First-principles data

formula  symmetry  case  theory  remark  result  measured
Co1 Cu1  P3m1  -  WC  -  density of states within about 0.2 eV of the Fermi level 0.713 states/eV per atom; spin polarisation near the Fermi level -51.85 %; largest spin moment on one atom 1.649 μB  -
Al1 As2 Ca1 Li1  Pmmm  -  DFT (PBE)  -  formation energy -0.27 eV/atom  -
Au1 I4 Li1  P2₁/c  -  HSE06@PBE  -  calculated band gap 0.95 eV  -
Al1 C2 V1  P3m1  under biaxial strain of -2% in the (0001) plane  PET-OMAD-S (machine-learned potential)  -  energy relative to the unstrained cell 12.46 meV/atom; mean in-plane stress, positive in tension -9.821 GPa  -
Mg2 Pb1  Fm3̄m  -  CHGNet 0.3.0 (machine-learned potential)  -  volume 27.9 Å³/atom  volume 26.62 Å³/atom (diffraction)
Co3 Fe2 Pt3  P4mm  -0.5% strain applied along the [100] axis  PET-OMat-S (machine-learned potential)  -  energy relative to the unstrained cell 0.144 meV/atom; uniaxial stress, positive in tension -0.732 GPa  -
Ni2PdIn3  Cmmm  -  PET-OMat-S (machine-learned potential)  -  lowest optical phonon at the zone centre (negative if imaginary) 64.35 cm⁻¹  -
Ni1 Se2 Zn1  R3̄m  -  DFT (PBE)  -  lowest optical phonon at the zone centre (negative if imaginary) 62.97 cm⁻¹  -
Ba4 O12 Ti1 Zr3  P4/mmm  -  r2SCAN meta-GGA  -  formation energy -3.54 eV/atom  -
As1 Ca2 H3 O6  P6̄2m  -  r2SCAN meta-GGA  doubtful: two programs disagree under PBEsol  lowest optical phonon at the zone centre (negative if imaginary) 69.46 cm⁻¹; mean electronic relative permittivity 3.443; long-wavelength refractive index (mean over directions) 1.856  -
chalcopyrite MgSiP₂  -  -0.8% strain applied along the [001] axis  DFT (PBE)  -  mean electron effective mass 0.36 m_e  -
C2 Cr1 Ti1  R3̄m  -  DFT (PBEsol)  -  lattice constant a 2.930 Å; lattice constant c 14.43 Å; density 5.753 g/cm³; mean distance to the nearest neighbour 2.057 Å; shortest distance from C to its first shell of neighbours 2.039 Å; longest distance from C to its first shell of neighbours 2.113 Å  -
As2 Ba1 Mo2  I4/mmm  -  optB88-vdW  -  density of states within about 0.2 eV of the Fermi level 0.660 states/eV per atom  -
Hf1 N6 W5  P6̄m2  -  PET-OMat-S (machine-learned potential)  -  shear modulus (Hill average) 136.0 GPa; Young's modulus (Hill average) 361.3 GPa; elastic constant C11 519.7 GPa; elastic constant C12 254.4 GPa; elastic constant C13 281.2 GPa; elastic constant C33 483.3 GPa  -
In1 N5 Sc2 Y2  R3m  under biaxial strain of -4.5% in the (112̄0) plane  AM05  -  mean electron effective mass 0.30 m_e  -
C2 Ta1 Zr1  R3̄m  -  DFT (PBE)  -  volume 12.0 Å³/atom  -
Al1 Ga1 In2 O6  P6̄m2  +4.5% shear deformation between [0001] and [112̄0]  PW91  -  mean electron effective mass 0.21 m_e  -
LaPbAlHfO6  F-43m  -  r2SCAN meta-GGA  -  formation energy -3.11 eV/atom  -
Ag2 Ga8 Gd3 Zn1  Immm  -  PBE+U  -  formation energy -0.44 eV/atom  -
Cd3 Hg3 S5 Se1  P3m1  -  Stillinger-Weber (force field)  -  shear modulus (Hill average) 30.33 GPa; Young's modulus (Hill average) 78.20 GPa; elastic constant C11 105.9 GPa; elastic constant C12 40.67 GPa; elastic constant C13 38.21 GPa; elastic constant C33 110.0 GPa  -
Al2 Ni1 Ti1  Pmc2₁  -  PET-OMat-S (machine-learned potential)  -  lowest optical phonon at the zone centre (negative if imaginary) 90.80 cm⁻¹  -
Ir1 O4 Rh1  Cmmm  pressurized to 4 GPa  PET-OMAD-S (machine-learned potential)  -  volume 10.2 Å³/atom  -
InBi  P63/mmc  -  PET-OMat-S (machine-learned potential)  -  bulk modulus 42 GPa  -
Mo1 S4 W1  P6̄m2  -  GFN1-xTB (tight binding)  doubtful: it relaxed to a cell whose proportions differ from the given one's by over 8%  volume 17.3 Å³/atom  -
Cd1 In2 O6 Zn2  R3m  biaxially strained by +1.6% in the (112̄0) plane, cell otherwise fixed  DFT (PBE)  -  mean electron effective mass 0.11 m_e  -
SiO2  Cmce  +1.5% uniaxial strain along [010]  BKS (force field)  -  energy relative to the unstrained cell 0.899 meV/atom; uniaxial stress, positive in tension 1.251 GPa  -
S1 Se3 W2  P6̄m2  -3% uniaxial deformation along [112̄0], cell otherwise fixed  GFN1-xTB (tight binding)  -  energy relative to the unstrained cell 10.68 meV/atom; uniaxial stress, positive in tension -6.518 GPa  -
Mo3 N4 Ti1  P2/m  -  DFT (PBEsol)  -  density of states within about 0.2 eV of the Fermi level 0.418 states/eV per atom  -
Al4MgZnS8  F-43m  -  DFT (PBEsol)  -  density 2.958 g/cm³; mean distance to the nearest neighbour 2.374 Å; lattice constant a 10.06 Å; mean distance from the Al site to its 6 nearest neighbours 2.415 Å  -
O3 Si1 Zn1  R32  -2% strain applied along the [0001] axis  rigid-ion Morse (force field)  -  volume 8.9 Å³/atom  unstrained O3 Si1 Zn1 (C2/c): volume 11.05 Å³/atom (diffraction)
TaNbN  P3m1  -  PET-OMAD-S (machine-learned potential)  -  bulk modulus 245 GPa  -
Co1 Fe6 Ni2 Pd1  P4mm  -  rSCAN  doubtful: it includes the strain energy of another functional's geometry  formation energy -0.05 eV/atom  -